DFT results

Compound & Symmetry & Case & Method & Remark & Result & measured \\
\hline
Ca$_{10}$Ge$_{16}$B$_{6}$O$_{51}$ & Pba2, No. 32 & - & B3LYP & - & lattice constant a 15.265 Å; lattice constant b 26.641 Å; lattice constant c 4.762 Å & - \\
diamond-cubic Ge & Fd-3m & - & revTPSS & without LO-TO splitting & top optical phonon 292 cm⁻¹ & highest zone-centre phonon 300.5 cm⁻¹ (diamond cubic, 300 K, micro-Raman spectroscopy) \\
Rh2O3 & R-3c & on the r2SCAN structure & PBEsol+DMFT at 600 K, paramagnetic & - & calculated band gap 1.50 eV & optical gap 1.22 eV (Rh2O3-I, corundum, indirect, weak transition near 830 nm, reflectance) \\
alpha-magnesium bismuthide & P-3m1, No. 164 & - & r2SCAN meta-GGA & - & energy of formation -0.32 eV per atom & formation enthalpy -155 kJ/mol (La2O3 type (D5_2), 298 K) \\